According to DFT (r2SCAN), a (10-10)-oriented surface of rhombohedral cesium dichloroiodide (CsICl2) (R-3m) (d_slab = 5.4 Å) has a surface energy of 0.12 J/m².
At the HSE06@PBE level, WZ aluminum arsenide(10-10) (d_slab = 13.9 Å) shows a computed band gap of 2.15 eV. When bulk AlAs (F-43m) is measured, the band gap is 2.16 eV.
At the DFT (PBEsol) level, a neutral Sr-site vacancy in tetragonal BaSr2Hf3O9 (P4/mmm) (cell size N_atoms = 30) (remark: doubtful: the moment doesn't fit the electron count, so bands are partly filled on this k-mesh) shows a net spin moment of the cell of 1.105 μB and a largest spin moment on one atom of 0.083 μB.
At the HSE06@PBE level, 2H-Si0.5Ge0.5(10-10) (H-passivated thin film, t = 6.8 Å) (remark: doubtful: the k-mesh, or the interpolation on it, may be too coarse) shows an ionization potential of 4.89 eV.
According to DFT (PBEsol), orthorhombic ordered Si1.5Ge0.5C(100) (Imm2) (d_slab = 9.4 Å) has an electron affinity of 4.80 eV.
According to HSE06+D3(BJ), the (110) surface of chalcopyrite CdGeAs2 (I-42d) (8.4 Å film) has an ionization potential of 5.35 eV.
At the SevenNet-l3i5+D3(BJ) (machine-learned potential) level, monoclinic WMo3Se4S2Te2 (Pm) shows an energy of formation of -0.61 eV per atom.
At the DFT (PBEsol) level, tetragonal Ta2VC3(110) (I4/mmm) (d_slab = 4.4 Å) (remark: doubtful: the k-mesh, or the interpolation on it, may be too coarse) shows a density of states within about 0.2 eV of the Fermi level of 0.450 states/eV per atom.
According to HSE06@PBE, a sheet of AsPTe3 (C2/m) (3 layers) has an ionization potential of 4.67 eV.
At the DFT (PBEsol) level, orthorhombic TaW (Cmmm) shows a density of states within about 0.4 eV of the Fermi level of 0.699 states/eV per atom.
At the DFT (LDA) level, a sheet of TlF-I (P4/nmm) (2 layers) shows a mean electron mass of 0.41 electron masses.
At the PBE+D3 level, orthorhombic AuAlSe2 (Pmn21) (remark: doubtful: it includes the strain energy of another functional's geometry) shows an energy of formation of -0.40 eV per atom.
At the PET-OMat-S (machine-learned potential) level, tetragonal ordered PbTe0.5S0.5 (P4/mmm) shows a bulk modulus of 47 GPa.
According to DFT (PBE), a neutral Na vacancy in NaSr2O6Cl (Fm-3m) (40-atom cell, from the pure elements) (remark: doubtful: it includes the strain energy of another functional's geometry) has a defect formation energy of 2.46 eV.
At the DFT (PBEsol) level, a slab cut parallel to the (001) plane of nickel monosilicide (NiSi) (around 8 Å in thickness) shows a density of states within about 0.2 eV of the Fermi level of 0.505 states/eV per atom.
At the DFT (r2SCAN) level, HfZrH4 (Imma) shows a lattice constant a of 6.454 Å, a lattice constant b of 10.26 Å and a lattice constant c of 6.457 Å.
According to DFT (PBEsol), orthorhombic PdNiGe2(010) (Pmc21) (d_slab = 6.0 Å) has a work function of 4.29 eV.
At the DFT (PBE) level, monoclinic NbRuO4 (P21/c) shows a density of states within about 0.4 eV of the Fermi level of 0.544 states/eV per atom, a spin polarisation near the Fermi level of -48.38 % and a largest spin moment on one atom of 0.708 μB.
According to HSE06@PBE, a (100)-oriented surface of tetragonal lithium thiophosphate (Li3PS4) (I-42m) (d_slab = 11.2 Å) has a computed smallest direct gap of 3.314 eV.
According to HSE06@PBE, tetragonal SnSi2Ge3(100) (I-4m2) (H-passivated thin film, t = 6.1 Å) has a computed band gap of 1.68 eV.
According to DFT (PBEsol), a (11-20)-oriented surface of rhombohedral bismuth antimonide (BiSb) (R3m) (d_slab = 8.9 Å) has a mean distance to the nearest neighbour of 2.974 Å, a distance between the film's outermost nuclei of 7.060 Å and a shortest distance between two atoms of 2.969 Å.
According to MACE-MPA-0 (machine-learned potential), monoclinic HfTaZr6Si8 (Pm) has a bulk modulus of 156 GPa.
According to SevenNet-l3i5 (machine-learned potential), orthorhombic platinum monogermanide has an energy of formation of -0.49 eV per atom. When it is measured, the formation enthalpy is -90.79 kJ/mol (direct synthesis calorimetry).
At the WC level, a neutral Pd-site vacancy in rhombohedral PdZnAl4 (R-3m) (pure-element reservoirs, 24-atom supercell) (remark: doubtful: it includes the strain energy of another functional's geometry) shows a defect formation energy of 2.96 eV.
At the DFT (PBE) level, a neutral vacancy in bcc niobium (pure-element reservoirs, 32-atom supercell) shows a defect formation energy of 2.54 eV. In the lab, Nb (bcc, Im-3m) shows a vacancy formation energy of 2.65 eV.
At the DFT (PBE) level, monoclinic KAg3Se2(110) (C2/m) (d_slab = 4.2 Å) shows a mean distance to the nearest neighbour of 2.616 Å, a distance between the film's outermost nuclei of 4.220 Å and a shortest distance between two atoms of 2.472 Å.
According to DFT (PBEsol), tetragonal CsTiICl2 (P4/mmm) has a density of states within about 0.4 eV of the Fermi level of 0.619 states/eV per atom, a spin polarisation near the Fermi level of 98.15 % and a largest spin moment on one atom of 1.365 μB.
At the vdW-DF level, WC-type niobium nitride shows a density of states within about 0.2 eV of the Fermi level of 0.114 states/eV per atom.
According to DFT (PBE), a two-dimensional (2D) nanosheet of monoclinic TaSn2S5Se (Cm) (2L) has a density of states within about 0.2 eV of the Fermi level of 0.197 states/eV per atom.
At the DFT (LDA) level, the (001) surface of Ru2Rh (C2/c) (8.5 Å film) shows a work function of 5.43 eV.
At the PBE+D3(BJ) level, the (100) surface of Cu2AlN2I (I-4m2) (7.6 Å film) (remark: doubtful: it includes the strain energy of another functional's geometry) shows a surface energy of 0.70 J/m².
According to MACE-MPA-0 (machine-learned potential), a (010)-oriented surface of orthorhombic titanium disilicide (TiSi2) (Immm) (d_slab = 8.5 Å) has a surface energy of 1.95 J/m².